{"formula": "FeZnSn₂O₆", "sg": "R3", "xc": "GGA-PBEsol", "single-crystal elastic constant C13 [GPa]": 108.1, "single-crystal elastic constant C33 [GPa]": 205.7, "single-crystal elastic constant C44 [GPa]": 33.57, "largest local spin magnetic moment μ_spin [μB]": 3.521, "Poisson's ratio from the Hill-averaged bulk and shear moduli": 0.369, "aggregate compressional wave velocity VP [km/s]": 5.875}
{"formula": "Ag₃TaSe₂Te₂", "sg": "Cmm2", "xc": "MS2", "electron effective mass [m0]": 0.99}
{"formula": "cerium oxyselenide", "sg": "P3̄m1", "case": "in the unit cell of Ce₂O₂S", "xc": "GGA-PBEsol", "density of states N(E) averaged over approximately EF ± 0.2 eV [states/eV per atom]": 2.099, "spin polarization near the Fermi level [%]": 74.44, "largest local spin magnetic moment μ_spin [μB]": 0.815}
{"formula": "ScNi₂Si₂", "sg": "I4/mmm", "xc": "SevenNet-l3i5 (machine-learned potential)", "average volume per atom [Å³ per atom]": 13.9}
{"formula": "Hf₃NbGa₂N₂", "sg": "P3m1", "xc": "SevenNet-0 (machine-learned potential)", "arithmetic mean of the Voigt and Reuss shear moduli [GPa]": 48.38, "Hill-averaged Young's modulus [GPa]": 131.6, "single-crystal elastic constant C11 [GPa]": 224.8, "single-crystal elastic constant C12 [GPa]": 115.9, "single-crystal elastic constant C13 [GPa]": 130.9, "single-crystal elastic constant C33 [GPa]": 202.2}
{"formula": "germanium disulphide", "sg": "I4̄2d", "case": "+2.4% strain along [110], no Poisson relaxation", "xc": "GLLB-SC", "computed energy band gap [eV]": 4.30, "experiment": "unstrained GeS2 (amorphous): optical gap = 3.15 eV"}
{"formula": "Lu2ZrIn", "sg": "P4/mmm", "case": "on the lattice of Sc2ZrIn", "xc": "r²SCAN", "mean distance to the closest neighbouring atom [Å]": 3.126, "mean distance between the lutetium site and the 12 closest atoms [Å]": 3.210}
{"formula": "NiSn₄", "sg": "I4/mmm", "case": "(001) plane strained biaxially by -2.4%", "xc": "optB88-vdW", "density of states N(E) averaged over approximately EF ± 0.2 eV [states/eV per atom]": 0.466, "average in-plane stress (tensile positive) [GPa]": -3.901}
{"formula": "Ba4Cd2BiAs3", "sg": "Cm", "xc": "HSE06", "hole effective mass (harmonic mean over directions) [m0]": 0.270, "mixing enthalpy with respect to Cmc21 Ba₂CdBi₂ and Cmc21 Ba₂CdAs₂ [meV atom⁻¹]": 7.661}
{"formula": "ordered MgMnSe₀.₅Te₁.₅", "sg": "P4̄m2", "xc": "r²SCAN", "remark": "not the ground state", "electron effective mass [m0]": 1.81}
{"formula": "HfSnGe2O8", "sg": "Cmm2", "xc": "GGA-PBEsol", "hole effective mass (harmonic mean over directions) [m0]": 1.675, "arithmetic mean of the Voigt and Reuss shear moduli [GPa]": 109.3, "Hill-averaged Young's modulus [GPa]": 279.8, "Poisson's ratio from the Hill-averaged bulk and shear moduli": 0.280, "aggregate compressional wave velocity VP [km/s]": 7.019}
{"formula": "Ir7In", "sg": "Fm-3m", "xc": "PET-MAD-S 1.6 (machine-learned potential)", "bulk modulus B0 [GPa]": 270}
{"formula": "rhombohedral potassium metaniobate", "sg": "R3m", "case": "(112̄0) plane strained biaxially by -2%", "xc": "AM05", "average volume per atom [Å³ per atom]": 12.9, "experiment": "unstrained KNbO3 (P4mm): volume = 12.98 Å³/atom (diffraction)"}
{"formula": "VGeO4", "sg": "I-4", "case": "-1% uniaxial strain along [001]", "xc": "HISS", "computed energy band gap [eV]": 4.01}
{"formula": "ordered Ga₀.₂Al₀.₈N", "sg": "I4̄", "case": "at 5 GPa", "xc": "r²SCAN", "change in cell volume [%]": -2.262}
{"formula": "Zn2Hf2BiSb", "sg": "Imma", "xc": "BEEF-vdW", "remark": "doubtful: it includes the strain energy of another functional's geometry", "E_form [eV/atom]": -0.22}
{"formula": "HfNbSi₄C₆", "sg": "Cm", "xc": "HSE06", "E_form [eV/atom]": 0.00}
{"formula": "Ag₃In₂Ge", "sg": "P6/mmm", "xc": "LDA", "average volume per atom [Å³ per atom]": 20.8}
{"formula": "GaSCl", "sg": "R3m", "case": "in the unit cell of AlSCl", "xc": "DSH", "computed energy band gap [eV]": 5.04}
{"formula": "W₂AuPd₃", "sg": "Pmm2", "xc": "CHGNet 0.3.0 (machine-learned potential)", "min. optical phonon freq. at Γ (imag. as negative) [cm⁻¹]": 36.32}
{"formula": "SnSTe", "sg": "C2/m", "case": "(100) plane strained biaxially by -0.8%", "xc": "r2SCAN+rVV10", "remark": "without LO-TO splitting", "ω_max(Γ) [cm⁻¹]": 291}
{"formula": "Sc₂InN", "sg": "P6₃/mmc", "case": "in the unit cell of Y₂InN", "xc": "HSE03", "computed energy band gap [eV]": 0.00}
{"formula": "Sc3RuAg2", "sg": "P4/mmm", "case": "+2% uniaxial strain along [001], other dimensions held", "xc": "GGA-PBEsol", "density of states N(E) averaged over approximately EF ± 0.2 eV [states/eV per atom]": 0.724, "strain energy Es [meV atom⁻¹]": 3.085, "σ_uniaxial (tensile > 0) [GPa]": 2.484}
{"formula": "Sn₃Ge₃Se₂Te₄", "sg": "Cm", "case": "at 3 GPa", "xc": "r2SCAN+rVV10", "remark": "without LO-TO splitting", "ω_max(Γ) [cm⁻¹]": 176}
{"formula": "Na2ScCl5", "sg": "P4/mmm", "xc": "r2SCAN+D3(BJ)-ATM+SOC", "average volume per atom [Å³ per atom]": 28.8}
{"formula": "ScYN₂", "sg": "P4/nmm", "xc": "GGA-PBEsol", "E_form [eV/atom]": -1.93}
{"formula": "CsBe₄P₃", "sg": "P4/mmm", "case": "uniaxial strain ε = -1% along [100]", "xc": "GGA-PBEsol", "remark": "doubtful", "static k value": 15.1}
{"formula": "wolframite InTaO4", "sg": "P2/c", "case": "+0.5% biaxial strain in the (001) plane", "xc": "HSE06", "min. optical phonon freq. at Γ (imag. as negative) [cm⁻¹]": 108.4}
{"formula": "PdSnF₆", "sg": "R3̄", "case": "+1.5% equibiaxial strain in (0001), other strain components zero", "xc": "GGA-PBEsol", "remark": "without LO-TO splitting", "ω_max(Γ) [cm⁻¹]": 508}
{"formula": "AuMnS₂", "sg": "R3̄m", "xc": "r²SCAN", "remark": "doubtful: it relaxed to a cell whose proportions differ from the given one's by over 8%", "single-crystal elastic constant C12 [GPa]": 40.76, "single-crystal elastic constant C13 [GPa]": 60.22, "single-crystal elastic constant C33 [GPa]": 286.4, "single-crystal elastic constant C44 [GPa]": 6.60, "largest local spin magnetic moment μ_spin [μB]": 3.953, "Poisson's ratio from the Hill-averaged bulk and shear moduli": 0.410}
{"formula": "GaHBr", "sg": "C2/m", "xc": "GGA-PBEsol", "mean distance between the gallium site and the 7 closest atoms [Å]": 3.039}
{"formula": "germanium ditelluride", "sg": "Fdd2", "case": "+3% equibiaxial strain in (001), other strain components zero", "xc": "r²SCAN", "computed minimum direct band gap [eV]": 1.060}